Simulation summary

IrRhZnAl (No. 216), -2.4% biaxial strain in the (110) plane by OFR2 -> average volume per atom 12.9 A^3/atom
InGaTe2 (No. 123) by DFT (r2SCAN) -> average volume per atom 28.0 A^3/atom
Ag2Bi2SeSF4 (No. 38) by DFT (r2SCAN) -> average volume per atom 20.7 A^3/atom
HgMg4S5 (No. 119) by SCAN+rVV10 -> average volume per atom 22.9 A^3/atom
ScTaO4 (No. 65) by SG4 -> average volume per atom 11.8 A^3/atom
InZrF5 (No. 44) by SevenNet-0 (machine-learned potential) (remark: doubtful) -> average volume per atom 22.4 A^3/atom
MgLa2SiO6 (R-3) by PET-OMat-S (machine-learned potential) -> average volume per atom 11.3 A^3/atom
NiPtSi4 (No. 123) by PET-OMAD-S (machine-learned potential) -> average volume per atom 14.5 A^3/atom
Mo2Si3C5 (No. 160), -1% uniaxial strain along [0001] by DFT (r2SCAN) -> average volume per atom 11.3 A^3/atom
BaZnOS (No. 186) by DFT-PBEsol -> average volume per atom 20.8 A^3/atom; vs experimental value: BaZnOS (Cmcm): volume = 19.47 Å³/atom (240 K, diffraction)
Rb3KSe2 (No. 115) by hybrid DFT (HSE06) -> average volume per atom 42.4 A^3/atom
Ta2Si (No. 164), -3% biaxial strain in the (10-10) plane by DFT-PBEsol -> average volume per atom 16.9 A^3/atom
4H-SiC, +1.5% biaxial strain in the (10-10) plane by DFT (r2SCAN) -> average volume per atom 10.6 A^3/atom; vs experimental value: unstrained SiC (51-layer polytype, R3m): volume = 10.34 Å³/atom (diffraction)
IrTeS2 (C2/m) by hybrid DFT (HSE06) -> average volume per atom 21.2 A^3/atom
ZrPtNiZn (No. 119) by DFT (r2SCAN) -> average volume per atom 15.3 A^3/atom
HfTiMo2 (No. 123) by OFR2 -> average volume per atom 16.7 A^3/atom
HfTi3Si2C6 (P3m1), +0.75% biaxial strain in the (0001) plane by DFT (LDA) -> average volume per atom 12.3 A^3/atom
RbNaH2 (No. 38) by DFT-PBEsol -> average volume per atom 20.0 A^3/atom
In4PAsSb2 (No. 25), +1% biaxial strain in the (001) plane by PET-OMat-S+D3(BJ) (machine-learned potential) -> average volume per atom 31.1 A^3/atom
TaTiMo2 (No. 65) by r²SCAN+D3(BJ)-ATM -> average volume per atom 16.1 A^3/atom
SrMgSe2 (No. 160) by DFT-PBEsol -> average volume per atom 24.7 A^3/atom
Zr3NiO (No. 63), +2% biaxial strain in the (001) plane by MACE-MPA-0 (machine-learned potential) -> average volume per atom 16.9 A^3/atom
CaAlSi (No. 109) by DFT (r2SCAN) -> average volume per atom 22.0 A^3/atom
Cs2GeCl5Br (No. 107), +0.8% uniaxial strain along [110] by DFT-PBEsol -> average volume per atom 30.5 A^3/atom